First-principles data

When HgZn7Se8 [P3m1] is calculated with Stillinger-Weber (force field), the volume is 23.4 Å³/atom.
We ran HSE06 on Ag2GeTe3 [Imm2, orthorhombic] and found that its volume is 31.6 Å³/atom.
We ran HSE06 on ZrTi3S8 [R-3m] and found that its volume is 20.7 Å³/atom.
When SrMg2Y [Fm-3m, cubic] is calculated with PBEsol, the volume is 30.4 Å³/atom.
When Ba2Zn3 [C2/m, monoclinic] is calculated with optB88-vdW, the volume is 30.4 Å³/atom.
When Sc2ZnO4 [R3m, rhombohedral] is calculated with MACE-MPA-0 (machine-learned potential), the volume is 12.6 Å³/atom.
We ran AM05 on Sc2RuNi [P4/mmm, tetragonal] (P = 20 GPa) and found that its volume is 13.9 Å³/atom.
We ran r²SCAN on Y6LuScO2 [Fm-3m, cubic] and found that its volume is 23.5 Å³/atom.
When ordered AlAs0.2Sb0.8 [I-4, tetragonal] (P = 0.5 GPa) is calculated with r²SCAN, the volume is 27.8 Å³/atom.
We ran LDA on Ca2Zn3SSe4 [R3m, rhombohedral] and found that its volume is 24.7 Å³/atom.
When TiGeO4 [Cmmm, orthorhombic] (-1.5% [001] uniaxial strain) is calculated with PBEsol, the volume is 9.9 Å³/atom.
When CsCl-type RhHf is calculated with r²SCAN, the volume is 17.2 Å³/atom. When it is measured, the volume is 16.80 Å³/atom (diffraction).
We ran HSE12s on HfIr [P4/mmm] and found that its volume is 17.2 Å³/atom.
When RuIrNi2Al4 [Pmm2, orthorhombic] is calculated with r²SCAN, the volume is 12.6 Å³/atom.
When NaSrP [P-62m] is calculated with PET-OMAD-S (machine-learned potential), the volume is 24.7 Å³/atom.
When InAlSb2 [R3m] is calculated with PBEsol, the volume is 31.7 Å³/atom.
We ran HSE06 on Al3InPAs3 [Cm] and found that its volume is 18.7 Å³/atom.
We ran PET-OMat-S (machine-learned potential) on CuGaO2 [I-42d] and found that its volume is 12.2 Å³/atom. In experiments on CuGaO2 (R-3m), the volume is 11.32 Å³/atom (diffraction).
When RhPtNiAl3 [P3m1, trigonal] (-1.5% (0001) biaxial strain) is calculated with r²SCAN, the volume is 13.0 Å³/atom.
When AuPd2In3 [P4/mmm, tetragonal] is calculated with SG4, the volume is 17.9 Å³/atom.
We ran r²SCAN on MgZnS2 [I-42d] (at 1 GPa) and found that its volume is 20.8 Å³/atom.
When Hf4GaSi [I422, tetragonal] is calculated with r²SCAN, the volume is 19.1 Å³/atom.
When VRh [Cmmm] is calculated with PBEsol, the volume is 13.2 Å³/atom. Experiment gives VRh (P4/mmm) a volume of 13.58 Å³/atom (diffraction).
When TaW3 [Immm, orthorhombic] (+2% (001) biaxial strain) is calculated with rev-vdW-DF2, the volume is 16.7 Å³/atom.
When Sc3Sb [Pm-3n, cubic] is calculated with PBEsol, the volume is 21.9 Å³/atom.
When trirutile magnesium tantalate (+1.6% [110] uniaxial strain) is calculated with r²SCAN, the volume is 11.5 Å³/atom. Measurements on unstrained MgTa2O6 (P42/mnm) find a volume of 11.38 Å³/atom (diffraction).
We ran r²SCAN on L10 MnPd (-0.75% [110] uniaxial strain) and found that its volume is 15.0 Å³/atom. As measured, unstrained MnPd (P4/mmm) has a volume of 14.84 Å³/atom (diffraction).
We ran MACE-MPA-0 (machine-learned potential) on barium aluminum niobate [Fm-3m, cubic] and found that its volume is 13.1 Å³/atom.
When ordered AlAs0.25Sb0.75 [Pmm2, orthorhombic] is calculated with TPSS, the volume is 28.1 Å³/atom.
When Ti2Cd [I4/mmm, tetragonal] is calculated with PBEsol, the volume is 17.6 Å³/atom. As measured, Ti2Cd (I4/mmm) has a volume of 18.36 Å³/atom (diffraction).
We ran r2SCAN+D4 on Ba3Au2Zn2As4 [P-3m1, trigonal] (-1.5% [1-100] uniaxial strain) and found that its volume is 25.8 Å³/atom.
When LiCuAl2Te4 [I-4] is calculated with LDA, the volume is 27.0 Å³/atom.